DFT results

formula  symmetry  system  method  remark  result  experimental value
AgIn3As2Se2  P-4m2  temperature: 300  DFT (r2SCAN)  without scattering by electrons  largest principal value of the r2SCAN BTE lattice thermal conductivity tensor at 300 K 2.59 W/m-K; lattice contribution to the thermal conductivity at 300 K (directional average, single isotope per element, r2SCAN + BTE) 2.13 W/m-K; r2SCAN phonon thermal conductivity in the a direction at 300 K from Boltzmann transport theory 2.59 W/m-K; lattice contribution to the thermal conductivity along b at 300 K (Boltzmann transport, r2SCAN meta-GGA) 2.59 W/m-K; κL along c at 300 K (r2SCAN-BTE) 1.20 W/m-K  -
Er2AlTe  Cmcm  temperature: 300  DFT (r2SCAN)  without scattering by electrons; metallic, and in good metals electrons carry most of the heat; the lattice part leaves out scattering by electrons, so may be too high  largest principal value of the r2SCAN BTE lattice thermal conductivity tensor at 300 K 8.59 W/m-K; lattice contribution to the thermal conductivity at 300 K (directional average, single isotope per element, r2SCAN + BTE) 7.07 W/m-K; r2SCAN phonon thermal conductivity in the a direction at 300 K from Boltzmann transport theory 8.35 W/m-K; lattice contribution to the thermal conductivity along b at 300 K (Boltzmann transport, r2SCAN meta-GGA) 3.81 W/m-K; κL along c at 300 K (r2SCAN-BTE) 8.59 W/m-K  -
half-Heusler LuNiSb  F-43m  temperature: 300  DFT (r2SCAN)  -  largest principal value of the r2SCAN BTE lattice thermal conductivity tensor at 300 K 11.21 W/m-K; lattice contribution to the thermal conductivity at 300 K (directional average, single isotope per element, r2SCAN + BTE) 11.43 W/m-K; four-phonon contribution to the total scattering rate of heat-carrying phonons at 300 K (BTE, r2SCAN) 5.8 %; κ-weighted median phonon MFP (r2SCAN, BTE, 300 K) 51.9 nm; r2SCAN phonon thermal conductivity in the a direction at 300 K from Boltzmann transport theory 11.21 W/m-K; lattice contribution to the thermal conductivity along b at 300 K (Boltzmann transport, r2SCAN meta-GGA) 11.21 W/m-K  thermal conductivity 5.9 W/(m K) (polycrystal, 300 K, less the electrons' part, laser flash)
ullmannite-type BiIrSe  -  temperature: 300  DFT (r2SCAN)  -  largest principal value of the r2SCAN BTE lattice thermal conductivity tensor at 300 K 11.82 W/m-K; lattice contribution to the thermal conductivity at 300 K (directional average, single isotope per element, r2SCAN + BTE) 11.89 W/m-K; four-phonon contribution to the total scattering rate of heat-carrying phonons at 300 K (BTE, r2SCAN) 3.0 %; κ-weighted median phonon MFP (r2SCAN, BTE, 300 K) 124.5 nm; r2SCAN phonon thermal conductivity in the a direction at 300 K from Boltzmann transport theory 11.82 W/m-K; lattice contribution to the thermal conductivity along b at 300 K (Boltzmann transport, r2SCAN meta-GGA) 11.82 W/m-K  -
Y3Cu3Sb4  I-43d  temperature: 300  r2SCAN+rVV10  -  largest principal value of the r2SCAN BTE lattice thermal conductivity tensor at 300 K 2.82 W/m-K; lattice contribution to the thermal conductivity at 300 K (directional average, single isotope per element, r2SCAN + BTE) 2.92 W/m-K; four-phonon contribution to the total scattering rate of heat-carrying phonons at 300 K (BTE, r2SCAN) 5.7 %; κ-weighted median phonon MFP (r2SCAN, BTE, 300 K) 26.8 nm; r2SCAN phonon thermal conductivity in the a direction at 300 K from Boltzmann transport theory 2.82 W/m-K; lattice contribution to the thermal conductivity along b at 300 K (Boltzmann transport, r2SCAN meta-GGA) 2.82 W/m-K  thermal conductivity 3.8 W/(m K) (300 K, less the electrons' part)
CuPt2S4  P2/m  temperature: 300  DFT (r2SCAN)  -  largest principal value of the r2SCAN BTE lattice thermal conductivity tensor at 300 K 11.73 W/m-K; lattice contribution to the thermal conductivity at 300 K (directional average, single isotope per element, r2SCAN + BTE) 10.31 W/m-K; four-phonon contribution to the total scattering rate of heat-carrying phonons at 300 K (BTE, r2SCAN) 11.0 %; κ-weighted median phonon MFP (r2SCAN, BTE, 300 K) 117.8 nm; r2SCAN phonon thermal conductivity in the a direction at 300 K from Boltzmann transport theory 11.13 W/m-K; lattice contribution to the thermal conductivity along b at 300 K (Boltzmann transport, r2SCAN meta-GGA) 10.83 W/m-K  -
HgCdTe2  P-4m2  temperature: 300  r2SCAN+rVV10  -  largest principal value of the r2SCAN BTE lattice thermal conductivity tensor at 300 K 0.92 W/m-K; lattice contribution to the thermal conductivity at 300 K (directional average, single isotope per element, r2SCAN + BTE) 0.88 W/m-K; four-phonon contribution to the total scattering rate of heat-carrying phonons at 300 K (BTE, r2SCAN) 44.3 %; κ-weighted median phonon MFP (r2SCAN, BTE, 300 K) 10.1 nm; r2SCAN phonon thermal conductivity in the a direction at 300 K from Boltzmann transport theory 0.92 W/m-K; lattice contribution to the thermal conductivity along b at 300 K (Boltzmann transport, r2SCAN meta-GGA) 0.92 W/m-K  -